| formula | space group | system | functional | remark | result | expt. |
|---|---|---|---|---|---|---|
| CrMoO6 | P4mm, No. 99 | constrained to the WMoO6 lattice | WC | doubtful | theoretical bandgap 0.00 eV | - |
| ordered In0.4Ga0.6P0.2Sb0.8 | R3m, No. 160 | - | WC | doubtful: the k-mesh, or the interpolation on it, may be too coarse | density of states within about 0.2 eV of the Fermi energy 0.080 states/eV per atom | - |
| ordered Sn0.5Ge0.25Si0.25O2 | Cmmm, No. 65 | - | MACE-MPA-0 (machine-learned potential) | without LO-TO splitting | highest-frequency Γ mode without LO–TO splitting 780 cm-1 | - |
| rocksalt LuSe | Fm-3m, No. 225 | - | DFT (PBE) | - | average volume per atom 22.4 Å3/atom | volume 21.67 Å³/atom (diffraction) |
| Na2HCl | R-3m, No. 166 | under biaxial strain of -0.8% in the (0001) plane | DFT (PBEsol) | without LO-TO splitting | highest-frequency Γ mode without LO–TO splitting 664 cm-1 | - |
| CuCoAl2 | Fm-3m, No. 225 | constrained to the IrCoAl2 lattice | DFT (r2SCAN) | - | density of states within about 0.2 eV of the Fermi energy 0.500 states/eV per atom; Fermi-surface average of vF 5.227 10⁵ m/s; DOS spin polarization near EF -43.59 %; maximum atom-resolved spin moment 0.685 μB | - |
| WGeSi | Cmmm, No. 65 | under biaxial strain of -2.4% in the (001) plane | DFT (r2SCAN) | - | density of states within about 0.2 eV of the Fermi energy 0.104 states/eV per atom | - |
| ZrPtSi | F-43m, No. 216 | - | optB88-vdW | without LO-TO splitting | highest-frequency Γ mode without LO–TO splitting 253 cm-1 | - |
| La3Ir8Ag | R3m | +0.75% biaxial strain in the (0001) plane | DFT (PBE) | - | density of states within about 0.4 eV of the Fermi energy 0.765 states/eV per atom | - |
| ordered Ge0.5Si0.5O2 | C2221, No. 20 | under biaxial strain of +1% in the (001) plane | revPBE+D3 | - | average volume per atom 13.4 Å3/atom | - |
| BaPdF4 | I4/mcm, No. 140 | under biaxial strain of -1.5% in the (110) plane | RPBE | - | theoretical bandgap 1.22 eV | - |
| SrSbSe2F | P4/nmm, No. 129 | under biaxial strain of -1.2% in the (001) plane | revPBE+D3(BJ) | - | average volume per atom 23.3 Å3/atom | - |